Simulation summary

## zinc-blende SnC (F-43m)
r2SCAN results
calculated smallest direct gap: 0.948 eV

## zinc blende AlAs, +2% isotropic strain within the (111) plane
GW (G0W0@PBEsol) results
calculated smallest direct gap: 2.450 eV
expt.: unstrained AlAs (zincblende, F-43m): smallest direct gap = 3.02 eV (300 K, earlier measurement quoted from literature)

## half-Heusler ScNiSb
LDA results
calculated smallest direct gap: 1.366 eV

## GaBPSb (P3m1), +3% isotropic strain within the (0001) plane
PBEsol results
calculated smallest direct gap: 0.378 eV